Calculated properties

KCl (potassium chloride)
functional: PBE+D3(BJ)-ATM
volume: 30.9 Å³ per atom
lab value: volume = 31.08 Å³/atom (298 K, diffraction)

Cs2SnBrCl5 (I4mm)
functional: LDA
volume: 28.8 Å³ per atom

MgZnCd4O6 (Cm)
functional: SevenNet-l3i5 (machine-learned potential)
volume: 15.3 Å³ per atom

Pb2ZrTiO6 (P4mm)
functional: PBEsol
volume: 13.5 Å³ per atom

NbC (niobium carbide) (P6₃/mmc, hexagonal)
functional: MEAM (force field)
volume: 11.9 Å³ per atom
lab value: NbC (Fm-3m): volume = 11.16 Å³/atom (diffraction)

ordered PbSe₀.₅Te₀.₅ (R-3m, rhombohedral)
functional: PET-OMat-S (machine-learned potential)
volume: 32.6 Å³ per atom

Cd6Te3S2Se (Cm)
functional: Stillinger-Weber (force field)
volume: 29.6 Å³ per atom

Zn₆S₂Se₃Te (Pm, monoclinic)
functional: PBEsol
volume: 22.2 Å³ per atom

Co₂B (dicobalt boride) (I4/mcm, tetragonal)
functional: PET-OMat-S (machine-learned potential)
volume: 8.7 Å³ per atom
lab value: volume = 8.85 Å³/atom (diffraction)

ordered CaInSb₀.₂₅As₀.₇₅ (R3m, rhombohedral)
functional: PET-OMAD-S (machine-learned potential)
volume: 27.6 Å³ per atom

Pb₄SnSe₅ (I4/mmm, tetragonal)
functional: PET-MAD-S 1.6 (machine-learned potential)
volume: 29.2 Å³ per atom

MoSi₃C₄ (P-43m, cubic)
functional: PBE
remark: not the ground state
volume: 11.4 Å³ per atom

inverse Heusler Mn2RuSi (F-43m)
functional: PBE
remark: doubtful
volume: 12.1 Å³ per atom

Pd₅Ni (P-3m1, trigonal)
functional: PET-OMat-S (machine-learned potential)
volume: 14.7 Å³ per atom

In6As5P (Cm)
functional: GFN1-xTB (tight binding)
volume: 27.8 Å³ per atom

HfSn₃Ge₂Si₂O₁₆ (C2, monoclinic)
functional: PBEsol
volume: 10.1 Å³ per atom

ZnCdSn2O6 (Cm)
functional: MACE-MPA-0 (machine-learned potential)
volume: 13.6 Å³ per atom

K₂PdAs₂ (Cmcm, orthorhombic)
functional: PBE
volume: 29.0 Å³ per atom

ordered In₀.₅Ga₀.₅S (P-3m1, trigonal)
functional: PBE+D3(BJ)
volume: 23.8 Å³ per atom

Na₂AgIn₃S₆ (C2/m, monoclinic)
functional: r2SCAN+D4
volume: 20.3 Å³ per atom

MoSTe (P-3m1, trigonal)
functional: PBE+D3(BJ)
volume: 20.5 Å³ per atom

Cu₂SO₄ (copper(I) sulfate) (Fddd, orthorhombic)
functional: r2SCAN+D4
volume: 12.2 Å³ per atom

IrPt₃Ag₄ (P-6m2, hexagonal)
functional: PBE
volume: 16.3 Å³ per atom

A-type yttrium oxide (P-3m1, trigonal)
functional: PBEsol
volume: 13.3 Å³ per atom
lab value: Y2O3 (Ia-3): volume = 14.89 Å³/atom (diffraction)